Computed values

| Crystal | Space group | Case | Theory | Result | experiment |
|---|---|---|---|---|---|
| monoclinic GaZn2LiO4 | Pc | compare: mixture | PBE | DFT-PBE atomic volume 11.71 Å³/atom; PBE formation energy -1.719 eV/atom | - |
| trigonal V2MgSr3O9 | P-3m1 | compare: mixture | PBE | DFT-PBE atomic volume 11.93 Å³/atom; PBE formation energy -2.728 eV/atom | - |
| cubic Ti7N8 | Fm-3m | compare: mixture | PBE | DFT-PBE atomic volume 9.98 Å³/atom; PBE formation energy -1.589 eV/atom | - |
| hexagonal FeZrAs | P-62m | compare: mixture | PBE | DFT-PBE atomic volume 15.73 Å³/atom; PBE formation energy -0.757 eV/atom; max. atomic moment μ_max (PBE) 1.80 Bohr magnetons | - |
| TiSi2-type titanium digermanide | - | compare: elements | PBE | DFT-PBE atomic volume 16.16 Å³/atom; PBE formation energy -0.422 eV/atom | volume 15.97 Å³/atom (diffraction) |
| rhombohedral sodium trithiophosphate | R3m | compare: structure | PBE | DFT-PBE atomic volume 19.94 Å³/atom; PBE formation energy -1.208 eV/atom | Na3POS3 (Cmc21): volume 20.36 Å³/atom (diffraction) |
| K4PbF6 | R-3c | compare: mixture | PBE | DFT-PBE atomic volume 20.98 Å³/atom; PBE formation energy -2.575 eV/atom | - |
| monoclinic barium dihydroxide | C2 | compare: structure | PBE | DFT-PBE atomic volume 14.34 Å³/atom; PBE formation energy -1.782 eV/atom | Ba(OH)2 (phase not stated): formation enthalpy -945 kJ/mol (298 K); Ba(OH)2 (P21/c): volume 12.37 Å³/atom (100 K, diffraction) |
| rhombohedral zinc thioindate | R3m | compare: structure | PBE | DFT-PBE atomic volume 24.14 Å³/atom; PBE formation energy -0.579 eV/atom | volume 22.65 Å³/atom (diffraction) |